Computed values

monoclinic LaYTa₂O₈ (C2, no. 5) / PBEsol / theoretical E_g: 4.00 eV
orthorhombic ordered Ta₀.₅Nb₀.₅P (Imm2, no. 44) / PBEsol / average volume per atom: 15.5 A^3/atom
orthorhombic ordered Ba₀.₅Sr₀.₅Hf₀.₅Ti₀.₅O₃ (Pmm2, no. 25) / r2SCAN / theoretical direct band gap: 3.123 eV
Cd2P2O7 (C2/m), on the lattice of Cd2V2O7 / HSE06 / theoretical E_g: 3.84 eV
orthorhombic PbZnF₄ (Cmmm, no. 65) / LDA / ΔE_f: -2.42 eV atom⁻¹
cubic aluminum fluoride (Pm-3m, no. 221) / PBEsol / polycrystalline Poisson's ratio ν (Hill average): 0.243 / longitudinal wave velocity of the polycrystalline aggregate: 8.915 km s⁻¹ / S-wave velocity of the polycrystalline material: 5.191 km s⁻¹ / Θ_D (elastic): 755.3 K
tetragonal ordered Cd₀.₅Zn₀.₅S (P-4m2, no. 115), +1% biaxial strain in the (110) plane / GW (G₀W₀@PBE) / theoretical E_g: 2.12 eV
alpha-PbO2-type germanium dioxide (Pbcn, no. 60) / PBE / direction-averaged hole mass m_h (harmonic mean): 0.819 m_e / G_H: 120.2 GPa / modulus of elasticity (Hill average): 301.6 GPa / polycrystalline Poisson's ratio ν (Hill average): 0.254 / longitudinal wave velocity of the polycrystalline aggregate: 7.803 km s⁻¹ [measured: GeO2 (amorphous): Poisson's ratio = 0.192; GeO2 (amorphous, vitreous): shear modulus = 18.9 GPa (77 K), Young's modulus = 43.3 GPa (298 K); GeO2 (rutile, P42/mnm): longitudinal speed of sound = 8.56 km/s (298 K)]
trigonal lithium metathioborate (P3m1, no. 156), +2% uniaxial strain along [0001] / LDA / frequency of the lowest Γ-point optical mode (negative values denote imaginary frequencies): 123.8 cm-1
W3MoSe8 (P-6m2) / PBE+D3(BJ) / lattice parameter a: 3.280 angstrom / length of lattice vector c: 25.55 angstrom / crystallographic density D_x: 8.924 g/cm^3 / mean distance to the closest neighbouring atom: 2.534 angstrom / minimum distance from Mo to its nearest neighbors: 2.528 angstrom / longest center-to-vertex distance in the Mo coordination polyhedron: 2.528 angstrom
tetragonal scandium aluminate (I4/mcm, no. 140) / PBE (remark: doubtful) / direction-averaged hole mass m_h (harmonic mean): 1.107 m_e
Ge3Ga2Te6 (R3m), +1% biaxial strain in the (0001) plane / rev-vdW-DF2 / mean density of states in a window of roughly ±0.4 eV centred on E_F: 0.331 states/eV per atom / E_strain: 1.349 meV atom⁻¹ / average of the two in-plane principal stresses (tension taken as positive): 0.815 GPa
tetragonal GaBP₂ (P-4m2, no. 115) / r2SCAN / average volume per atom: 15.8 A^3/atom
TaRu (P4/mmm) / LDA (VWN) / mean density of states in a window of roughly ±0.2 eV centred on E_F: 1.028 states/eV per atom / average v_F: 4.784 10⁵ m/s
Heusler ScAg₂In / PET-OMat-S (machine-learned potential) / average volume per atom: 19.6 A^3/atom [measured: volume = 18.97 Å³/atom (diffraction)]
orthorhombic ordered TiSi₀.₅Ge₀.₅ (Pmmm, no. 47) / TPSS / mean density of states in a window of roughly ±0.2 eV centred on E_F: 0.589 states/eV per atom / average v_F: 3.752 10⁵ m/s